Computed values

- CaSiP2 [P41212]: r²SCAN average volume per atom 21.2 Å3/atom
- NaNd3GeS7 [P63]: r²SCAN average volume per atom 22.3 Å3/atom
- LuCrO4 [I4122]: r2SCAN+U average volume per atom 12.6 Å3/atom; vs measured: LuCrO4 (I41/amd): volume 12.71 Å³/atom (diffraction)
- NZP-type CaZr4(PO4)6: r²SCAN average volume per atom 14.7 Å3/atom
- PbTe2 [Pa-3]: r2SCAN+rVV10 average volume per atom 37.8 Å3/atom
- calcium ferrite-type CaAl2O4 [Pnma]: r²SCAN average volume per atom 9.4 Å3/atom; vs measured: CaAl2O4 (P21/c): volume 12.73 Å³/atom (diffraction)
- Zn2Ta2O7 [C2/m]: r²SCAN average volume per atom 13.4 Å3/atom
- CsMg(NH)(NH2) [Pnma]: r2SCAN+rVV10 average volume per atom 13.5 Å3/atom